Computed values

Compound; Symmetry; System; Theory; Remark; Result; measured
Pd8Sn3; C2/m; +4.5% uniaxial strain along [100], other dimensions held; r²SCAN+D3(BJ)-ATM; doubtful: the average over energy may be far from the value at the Fermi level itself, and can even change the other way; average DOS within approximately ±0.4 eV of the Fermi level 0.426 states/eV per atom; -
AlPtV; P63/mmc; FM state; PBEsol+SOC; -; "average DOS within approximately ±0.4 eV of the Fermi level 1.072 states/eV per atom; maximum magnitude of the site-projected orbital moment 0.009 Bohr magnetons"; -
SiCP2; P21; -; GGA-PBEsol; -; "average DOS within approximately ±0.4 eV of the Fermi level 0.257 states/eV per atom; ΔE vs. Pmn21 order 28.91 meV atom⁻¹"; -
Au2Pt7Cu5W2; I-42m; lattice fixed to that of W2Cu5Pt7Ni2; GGA-PBEsol; -; average DOS within approximately ±0.4 eV of the Fermi level 0.600 states/eV per atom; -
Ni2Pd4Cu3Sn3; P3m1; at 6 GPa; SCAN; -; average DOS within approximately ±0.4 eV of the Fermi level 0.440 states/eV per atom; -
W3ZrS7Te; P3m1; -; rev-vdW-DF2; doubtful: the average over energy may be far from the value at the Fermi level itself, and can even change the other way; average DOS within approximately ±0.4 eV of the Fermi level 0.166 states/eV per atom; -
Mn7LaO12; Im-3; at a pressure of 8 GPa; GGA-PBEsol; -; "average DOS within approximately ±0.4 eV of the Fermi level 0.561 states/eV per atom; spin polarization around the Fermi energy -32.10 %; largest atomic spin magnetic moment 3.666 Bohr magnetons"; Mn7LaO12 (monoclinic quadruple perovskite I2/m, C2/m) at ambient pressure: ordered moment 3.86 μB (for Mn, 1.5 K, neutron powder diffraction)
GaPtV; Cmcm; uniaxially strained by -4.5% along [010]; r²SCAN; -; "average DOS within approximately ±0.4 eV of the Fermi level 0.639 states/eV per atom; largest atomic spin magnetic moment 1.760 Bohr magnetons"; -
Pt4Zr2HfGe4; Immm; -; GGA-PBEsol; -; "average DOS within approximately ±0.4 eV of the Fermi level 0.356 states/eV per atom; Voigt–Reuss–Hill shear modulus 71.00 GPa; polycrystalline Young's modulus (Hill) 188.8 GPa; Hill-averaged Poisson ratio 0.330; polycrystalline P-wave velocity 4.672 km s⁻¹; vt (polycrystal) 2.354 km s⁻¹"; -
NpGa3; P4/mmm; +1.5% uniaxial strain along [110]; HSE; not the ground state; "average DOS within approximately ±0.4 eV of the Fermi level 0.336 states/eV per atom; largest atomic spin magnetic moment 3.527 Bohr magnetons"; unstrained NpGa3 (Pm-3m): ordered moment 1.5 μB (for Np, Mössbauer spectroscopy)
PbOsTi; Cmcm; -; r²SCAN; -; average DOS within approximately ±0.4 eV of the Fermi level 0.607 states/eV per atom; -
RuIr3O8; Immm; -1% biaxial strain in the (100) plane; vdW-DF; -; "average DOS within approximately ±0.4 eV of the Fermi level 0.503 states/eV per atom; strain energy 2.962 meV atom⁻¹; avg. in-plane stress (+ = tension) -4.479 GPa"; -
Fe5VS8; Pm; -; r²SCAN; -; average DOS within approximately ±0.4 eV of the Fermi level 0.657 states/eV per atom; -
Ru4Zr2TiGe2Si2; Immm; -; r²SCAN+D3(BJ); -; average DOS within approximately ±0.4 eV of the Fermi level 0.600 states/eV per atom; -
WNb10; C2/m; -; HSEsol; -; average DOS within approximately ±0.4 eV of the Fermi level 1.030 states/eV per atom; -
Ta2NiCo6Si2; P3m1; -; GGA-PBEsol; -; average DOS within approximately ±0.4 eV of the Fermi level 0.906 states/eV per atom; -